(0001)-oriented hexagonal Gd₂O₃ surface, film 11.7 angstroms in thickness; PBEsol; maximum site-projected spin moment: 6.777 μ_B
(110)-oriented FrRbMnF₆ surface (F-43m, no. 216), film 6.3 angstroms in thickness; PBEsol; maximum site-projected spin moment: 2.479 μ_B
(100)-oriented RbK₂OsO₄ surface (I-4m2, no. 119), film 9.5 angstroms in thickness; r²SCAN+rVV10; maximum site-projected spin moment: 0.574 μ_B
(100)-oriented Na₃CrO₄ surface (I-42m, no. 121), film 7.5 angstroms in thickness; r²SCAN+rVV10; maximum site-projected spin moment: 1.561 μ_B
AuFeF₆ (P-1, no. 2); HSE06; maximum site-projected spin moment: 4.303 μ_B
(010)-oriented TbTaO₄ surface (C2/c, no. 15), film 10.9 angstroms in thickness; MGGAC; maximum site-projected spin moment: 5.837 μ_B
β′-LiNiPO₄; mBEEF; maximum site-projected spin moment: 1.727 μ_B [experiment: LiNiPO4 (olivine, Pnma): ordered moment = 2.2 μB (for Ni)]
ordered Ga₀.₂₅Al₀.₇₅As (P3m1, no. 156), Al_As⁰ center (site 4 of 4), supercell of 32 atoms; PBEsol; maximum site-projected spin moment: 0.007 μ_B
(100)-oriented Co₂AgCu surface (I4/mmm, no. 139), film 5.3 angstroms in thickness; HSE06 (remark: doubtful: the cells may be in different spin or electronic states, so their differences needn't come from the stated change); maximum site-projected spin moment: 2.292 μ_B
K₂NaAg₃C₆N₆ (P-31m, no. 162), V_N⁰ center, supercell of 36 atoms; PBEsol (remark: doubtful: differences from other cells or methods may come from unequal k-meshes, smearings or other settings); maximum site-projected spin moment: 1.499 μ_B
GdTiO3 (Pnma), (100) surface, 5.6 Å film; PBEsol+U+SOC; maximum site-projected spin moment: 6.887 μ_B; highest atom-resolved orbital moment mL in absolute value: 0.014 μ_B
(11-20)-oriented MoZnInF₆ surface (P312, no. 149), film 8.2 angstroms in thickness; HSE06; maximum site-projected spin moment: 1.993 μ_B
(100)-oriented VO₂ surface (I4/m, no. 87), film 10.0 angstroms in thickness; HSE03; maximum site-projected spin moment: 0.910 μ_B
Pu2SOF2 (P-4m2); BEEF-vdW; maximum site-projected spin moment: 5.046 μ_B
V₂O₃ (R-3, no. 148), Ti_V center (site 2 of 3), with 6.25% titanium; TM (remark: doubtful); maximum site-projected spin moment: 1.656 μ_B
KAgReBr₅Cl (P1, no. 1); HSE06; maximum site-projected spin moment: 2.625 μ_B; energy of mixing ΔE_mix (reference states: KAgReCl₆ and KAgReBr₆, both in space group P312): -0.614 meV atom⁻¹